First-principles data

Formula	Space group	System	measured	Method	Volume [Å³ per atom]
AlB2-type HfB2	-	-	volume 9.90 Å³/atom (diffraction)	rMS-RPBEl	10
Mg2AuAg	Fm-3m	started as I4/mmm	-	PET-OMAD-S (machine-learned potential)	17
MoC	Cmcm	at 8 GPa	-	DFT (PBEsol)	10
In2ZnLaAg	I4mm, #107	-	-	DFT (PBEsol)	23
SnMg2GeO6	C2/m, #12	-	-	MACE-MPA-0+D3(BJ) (machine-learned potential)	10
Ga3InP3Sb	P3m1, #156	-	-	AM05	24
BaAgGe3	I4mm	-	-	optB88-vdW	24
SnCsH	Ama2, #40	-	-	AM05	34
CoGaGe	F-43m	-	-	rSCAN	15
Pt8NiPd	P4/m	+0.8% biaxial strain in the (001) plane	-	EAM (force field)	15
TiAs2	P6_422, #181	-	-	r2SCAN meta-GGA	17
PbSrF6	R-3m, #166	-	PbSrF6 (P42/mmc): volume 15.20 Å³/atom (diffraction)	PET-MAD-S 1.6+D3(BJ) (machine-learned potential)	14
Zn3AuPt2	P4/mmm, #123	P = 1.5 GPa	-	AM05	14
ordered SnSe0.2Te0.8	C2/m, #12	-	-	GAM	35
Al3In2P2Sb3	R3m, #160	-	-	r2SCAN meta-GGA	28
ordered GaP0.2Sb0.8	Cm, #8	-	-	PET-OMAD-S (machine-learned potential)	27
GaLa2Se	R-3m, #166	-	-	HSE06 hybrid DFT	30
CuIrW2	I4/mmm, #139	-	-	MS-B86bl	14
ScLiI4	P2/m, #10	-	-	optB88-vdW	35
CrMn2Mo3V6	Cmmm, #65	-	-	DFT (PBEsol)	13
ZnSc2Zr3	P4/mmm, #123	-	-	BEEF-vdW	22
CdP4	P2_1/c, #14	-	volume 20.67 Å³/atom (diffraction)	PET-MAD-S 1.6 (machine-learned potential)	21
GeSi3C3Sn	Cm, #8	-	-	HSEsol	14
AgIr3Ru2	P4/mmm, #123	-	-	r2SCAN meta-GGA	14